Computed values

ordered W$_{0.25}$Mo$_{0.75}$C [#25], ε$_{biax}$ = +0.8% in the (001) plane by r2SCAN meta-GGA => atomic volume 10.5 A^3/atom
HgBe$_{4}$Te$_{5}$ [#82] by HSE06@PBE => computed bandgap 2.54 eV
PbSn$_{4}$Te$_{5}$ [#139], uniaxial strain ∥ [100]: +2% by PET-MAD-S 1.6 (machine-learned potential) => strain energy per atom 1.482 meV per atom, uniaxial stress (+ tensile, − compressive) 0.719 GPa
HfTa$_{2}$Nb$_{2}$N$_{5}$ [#139], ordering with I4mm symmetry, 0% of pairs unlike by DFT-LDA => computed bandgap 0.00 eV
Hf$_{2}$TaS$_{5}$Se [#8], ε$_{biax}$ = +3% in the (001) plane by PBE+D3(BJ) => lattice parameter a 13.61 angstrom, cell parameter along the b axis 3.615 angstrom, unit-cell parameter c 8.358 angstrom, crystallographic density D$_{x}$ 6.558 g/cm^3, average nearest-neighbor distance 2.513 angstrom, minimum distance from Ta to its nearest neighbors 2.458 angstrom
ordered GaAs$_{0.25}$Sb$_{0.75}$ [#38], uniaxial strain ∥ [010]: -0.5% by DFT (PBE) => longest As–X distance (X = first-shell neighbor) 2.585 angstrom, average transverse strain 0.112 %
β-zinc metaphosphate, uniaxial strain ∥ [010]: -0.5% by PET-OMat-S (machine-learned potential) => atomic volume 14.1 A^3/atom [experiment: unstrained ZnP2O6 (Cc): volume 13.17 Å³/atom (293 K, diffraction)]
Al$_{3}$AsSb$_{2}$ [#44] by DFT (PBE) => atomic volume 28.0 A^3/atom
NbMo [#65] by PET-OMAD-S (machine-learned potential) => softest optical mode frequency at q = 0 (negative if unstable) 175.4 1/cm
WMoSe4 [P-6m2], -1% biaxial strain in the (0001) plane by PBE+D3(BJ) => hole eff. mass (directional harmonic avg.) 0.953 m0, strain energy per atom 2.994 meV per atom, average in-plane stress (tensile positive) -2.358 GPa
SbAl2PAs2 [Imm2] by DFT (PBE) => atomic volume 25.9 A^3/atom
Ta$_{3}$Nb$_{3}$C$_{2}$S$_{4}$ [#164] by DFT (PBEsol) => ΔE$_{f}$ -0.67 eV atom⁻¹
Al$_{2}$CTe [#160] by rev-vdW-DF2 => single-crystal elastic constant C44 22.91 GPa
anatase hafnium oxide [#141] by DFT-LDA => E − E$_{fluorite}$ 37.48 meV per atom
ZrPtSe$_{4}$, 2D slab by DFT (PBEsol) => ionization energy 4.99 eV
ZnAl2Se4 [C2] by DFT (PBE) => lattice parameter a 7.962 angstrom, cell parameter along the b axis 10.98 angstrom, unit-cell parameter c 5.630 angstrom, crystallographic density D$_{x}$ 4.153 g/cm^3, average nearest-neighbor distance 2.435 angstrom [experiment: ZnAl2Se4 (I-4): density 4.37 g/cm³ (direct experimental density, not x-ray)]